According to DFT (PBE), a freestanding sheet of NbSe2 (niobium diselenide) (remark: without LO-TO splitting) has an ω_max(Γ) of 284 cm⁻¹.
According to SevenNet-l3i5 (machine-learned potential), wurtzite zinc oxide (-2% uniaxial strain along [1-100]) (remark: without LO-TO splitting) has an ω_max(Γ) of 516 cm⁻¹. When ZnO (P63mc) is measured, the highest zone-centre phonon is 552 cm⁻¹ (the silent B1 mode, at 10 K, by inelastic neutron scattering, on a single crystal).
At the DFT-LDA level, AgInCl4 (space group C2/m) (+0.75% biaxial strain in the (100) plane) (remark: without LO-TO splitting) shows an ω_max(Γ) of 291 cm⁻¹.
According to PET-OMat-S (machine-learned potential), Mo3Ir3Ge2Si (space group P-6) (remark: without LO-TO splitting) has an ω_max(Γ) of 431 cm⁻¹.